First-principles data

According to rVV10, a two-dimensional structure of YSiTe₃ in P-31m (1 layer) has a formation energy from the elements of -0.62 eV atom⁻¹.
According to HSE06, Zr₂PtPd intermetallic in Pmn2₁ has a mean atomic volume of 18.9 Å^3/atom.
According to WC, Sr₂SH₂ in P-3m1 has a bulk modulus K of 46 GPa.
According to HSE06, a neutral Al-on-Y antisite (next to 1 Al and 7 Zn) in Y6Zn5Al in Cmmm (36-atom cell, from the pure elements) (remark: doubtful: it includes the strain energy of another functional's geometry) has a formation energy of 0.74 eV.
At the r2SCAN+rVV10 level, W substituting for Mo in Mo2RhCo in P4/mmm (1 in 16) shows a density of states N(E) averaged over approximately EF ± 0.4 eV of 0.630 states/eV per atom.
At the r2SCAN level, Y₆Ge₂SbSe₃ in P-1 shows a density of states N(E) averaged over approximately EF ± 0.4 eV of 0.211 states/eV per atom.
At the PBEsol level, Ti₃TaAl₂C₂ (titanium tantalum aluminum carbide) in P3m1 shows a mean atomic volume of 13.7 Å^3/atom.
According to r2SCAN, neutral fluorine in an interstitial position (Fᵢ) in Lu₆RuO₁₂ (lutetium ruthenium oxide) in R-3 (38-atom cell) (remark: doubtful: a reported test of magnetic order or of stability may not show what is said of it) has a maximum displacement of a host atom from its unrelaxed position of 2.679 Å.
At the LAK level, ZrWN2 in P-6 (remark: doubtful: it includes the strain energy of another functional's geometry) shows a formation energy from the elements of -1.04 eV atom⁻¹.
According to PBEsol, CaV3O8 in C2/m has a density of states N(E) averaged over approximately EF ± 0.4 eV of 0.314 states/eV per atom, a spin polarization near the Fermi level of 83.52 %, a Hill-averaged shear modulus GH of 38.94 GPa, a Hill-averaged Young's modulus of 98.58 GPa, a highest spin moment of any atom of 0.709 μB and a VRH Poisson's ratio of 0.266.
According to PBEsol, RhCo4 in P-6m2 has a density of states N(E) averaged over approximately EF ± 0.4 eV of 1.114 states/eV per atom, a spin polarization near the Fermi level of -27.54 %, a Hill-averaged shear modulus GH of 122.3 GPa, a Hill-averaged Young's modulus of 314.3 GPa, a c11 of 425.7 GPa and a c12 of 181.1 GPa.
At the r2SCAN level, a silver atom occupying a nickel lattice site (AgNi) (site 4 of 4) in RuCo₇Ni₄ intermetallic in P3m1 (25% Ag) shows a density of states N(E) averaged over approximately EF ± 0.4 eV of 0.848 states/eV per atom, a spin polarization near the Fermi level of -52.91 %, a net spin magnetisation per cell of 15.08 μB and a highest spin moment of any atom of 2.070 μB.
At the HSE06 level, a (100)-oriented Ag₂MgGeO₄ surface in I-4 (12.5 Å film) shows an ionization energy of 6.94 eV.
At the HSE06 level, a (010)-oriented surface of FeNiSe₄ (iron nickel selenide) in P2₁/c (11.6 Å film) (remark: doubtful: the run may have ended in a false, metastable or unconverged electronic or spin state) shows an ionization energy of 4.97 eV.
At the MACE-MPA-0 (machine-learned potential) level, a (100)-oriented surface of Sc₂Cu₂Zn intermetallic in P4/mbm (10.5 Å film) shows a surface energy σ of 1.29 J/m².
According to MS-B86bl, LaPtCu₄ intermetallic in P-6m2 has a density of states N(E) averaged over approximately EF ± 0.4 eV of 0.454 states/eV per atom.
At the PBEsol level, a (100)-oriented surface of Ag₄Cu intermetallic in P4/nmm (11.4 Å film) shows a density of states N(E) averaged over approximately EF ± 0.2 eV of 0.313 states/eV per atom.
At the SevenNet-l3i5 (machine-learned potential) level, BaZn₂Al intermetallic in R-3m shows a c44 of 11.80 GPa, a VRH Poisson's ratio of 0.330, a longitudinal wave speed cL in a polycrystal of 3.347 km/s, a transverse sound velocity vt of the polycrystalline aggregate of 1.686 km/s and a Debye temperature derived from elastic moduli of 190.0 K.
According to r2SCAN, an oxygen atom occupying a nitrogen lattice site (ON) (site 2 of 3) in Zr₃Nb₂MoN₆ (zirconium niobium molybdenum nitride) in P-6m2 (16.7% O) has a unit cell dimension a of 3.027 Å, a lattice constant c of 17.00 Å, a doped-site bond distance d_avg, averaged over the 6 nearest neighbours of 2.311 Å and a ΔV/V (per-atom volumes) of 0.584 %.
According to PBEsol, a lithium atom occupying a zinc lattice site (LiZn) (next to 1 Pd and 2 Zn) in Ba₃Pd₂Zn₄ intermetallic in C2/m (1 in 12) has a density of states N(E) averaged over approximately EF ± 0.4 eV of 0.603 states/eV per atom.
According to B1WC, a cadmium atom occupying an aluminum lattice site (CdAl) in BaBi₂Al₂O₇ (barium bismuth aluminum oxide) in R32 (25% Cd) has a calculated widest band gap in the vicinity of the Fermi level of 2.025 eV, a calculated HOMO-LUMO gap of 1.601 eV, a net spin magnetisation per cell of 1 μB and a highest spin moment of any atom of 0.314 μB.
According to PBEsol, ScFe₆Ge₆ (scandium iron germanide) in P6/mmm (remark: not the ground state) has a mean atomic volume of 12.9 Å^3/atom. Measurements on it find a volume of 13.66 Å³/atom (diffraction).
According to PBEsol, a (001)-oriented surface of FeCoNi intermetallic in Pnma (11.2 Å film) has a work function Φ of 4.28 eV.
At the WC level, Zn₃MgS₂Te₂ in Pm shows a formation energy from the elements of -0.65 eV atom⁻¹.
According to HSE06, Ca2MgTeS2 in Immm has a formation energy from the elements of -1.78 eV atom⁻¹.
According to PBEsol, Nb2AlW12 in I4/m has a bulk modulus K of 282 GPa.
At the r2SCAN level, BaGa₂Si₂ (barium gallium silicide) in Cmcm shows a unit cell dimension a of 4.282 Å, a b of 10.74 Å, a lattice constant c of 9.972 Å, a crystal density of 4.821 g/cm³, a ⟨dNN⟩ of 2.630 Å and a minimum interatomic distance of 2.413 Å.
According to DD-RSH-CAM, Ba₂Bi₂O₇ (barium bismuth oxide) in Imma has a calculated widest band gap in the vicinity of the Fermi level of 2.269 eV and a calculated HOMO-LUMO gap of 2.269 eV.
At the PBEsol level, Ir₂Co₃ intermetallic in I4/mmm shows a bulk modulus K of 279 GPa.
At the HSE06 level, BeHg₃CdSTe₄ in Pm shows a mh* (harmonic average over directions) of 0.131 m₀ and a mixing energy relative to Cd₄BeSTe₄ and Hg₄BeSTe₄ in the R3m structure of 3.536 meV atom⁻¹.
At the HSE06 level, a (001)-oriented surface of Pt₄Cu₅ intermetallic in I4/mmm (3.8 Å film) shows a calculated band gap of 0.00 eV.
At the r2SCAN level, a (100)-oriented surface of URh₂Ge₂ (uranium rhodium germanide) in P4/nmm (4.1 Å film) (remark: not the ground state) shows a density of states N(E) averaged over approximately EF ± 0.2 eV of 0.608 states/eV per atom, a spin polarization near the Fermi level of 36.62 % and a highest spin moment of any atom of 2.172 μB.